Al5AgS8 (F-43m, No. 216); r2SCAN; E_f: -1.15 eV per atom
MoPt2-type VPt2; PET-OMat-S (machine-learned potential); E_f: -0.56 eV per atom [observed: formation enthalpy = -111.6 kJ/mol (direct synthesis calorimetry at 1473 K)]
In2CO (R-3m, No. 166); r2SCAN; E_f: -0.19 eV per atom
Sc4PdAg3 (P4/mmm, No. 123); r2SCAN; E_f: -0.44 eV per atom
AlRhPdZn (F-43m); HSE06; E_f: -0.95 eV per atom
ScZn2 (P-3m1, No. 164); optB86b-vdW; E_f: -0.33 eV per atom
CaLiYIn (F-43m); HSE06; E_f: -0.35 eV per atom
Mg4Au4GaHg3 (P-43m); HSE06; E_f: -0.30 eV per atom
Sc2P (P4/nmm, No. 129); r²SCAN+rVV10; E_f: -1.18 eV per atom
ZrAu (Pmma, No. 51); vdW-DF3-opt1 (remark: doubtful: it includes the strain energy of another functional's geometry); E_f: -0.55 eV per atom
WSnO4 (P213, No. 198); LDA (remark: doubtful: it includes the strain energy of another functional's geometry); E_f: -2.10 eV per atom [observed: WSnO4 (phase not stated): formation enthalpy = -1163 kJ/mol (298 K)]
Bi3S3O2 (I4/mmm, No. 139); rVV10; E_f: -0.88 eV per atom
Ag2SbS3 (Imm2, No. 44); LDA; E_f: -0.15 eV per atom
Cu2MnGeS2Te2 (Fmm2, No. 42); optB88-vdW (remark: doubtful: it includes the strain energy of another functional's geometry); E_f: -0.25 eV per atom
Ca2CuPt3 (R-3m); LDA (remark: doubtful: it includes the strain energy of another functional's geometry); E_f: -0.85 eV per atom
Ge2SSeTe2 (Pm); r²SCAN+rVV10; E_f: -0.08 eV per atom
ZrNb2Si6 (C222, No. 21); PET-MAD-S 1.6 (machine-learned potential); E_f: -0.52 eV per atom
Sr3InO (Pm-3m); SevenNet-0 (machine-learned potential); E_f: -1.40 eV per atom
Ba2CdSb2 (Cmc21); SevenNet-0 (machine-learned potential); E_f: -0.91 eV per atom
Pb3Ge2HgTe6 (C2/m); MACE-MPA-0 (machine-learned potential); E_f: -0.23 eV per atom
B5N3Sb2 (Imm2, No. 44); HSE06 (remark: doubtful: it includes the strain energy of another functional's geometry); E_f: 0.02 eV per atom
HfTi3N4Br4 (Pm, No. 6); HSE06+D3(BJ); E_f: -1.68 eV per atom
Na2HgSnSSe3 (Cm, No. 8); LDA (remark: doubtful: it includes the strain energy of another functional's geometry); E_f: -0.60 eV per atom
Hf2VRh9 (P-3m1, No. 164); PBEsol; E_f: -0.61 eV per atom
BaNbCuAs2 (I-4m2, No. 119); PBEsol; E_f: -0.63 eV per atom
Ti2VPd (P42/mmc, No. 131); OFR2; E_f: -0.28 eV per atom
Na4InI5 (Immm, No. 71); vdW-DF3-opt1; E_f: -1.38 eV per atom
PtTi2S3Se3 (P3m1, No. 156); r²SCAN+rVV10; E_f: -1.12 eV per atom
K2Ta2SeS3 (P3m1, No. 156); WC; E_f: -1.17 eV per atom
Sc2Ag3 (I4/mmm, No. 139); rev-vdW-DF2; E_f: -0.30 eV per atom
YSc3S6 (Cm, No. 8); LDA (remark: doubtful: it includes the strain energy of another functional's geometry); E_f: -2.02 eV per atom
Zr2SnS3Se3 (P3m1, No. 156); LDA (remark: doubtful: it includes the strain energy of another functional's geometry); E_f: -1.13 eV per atom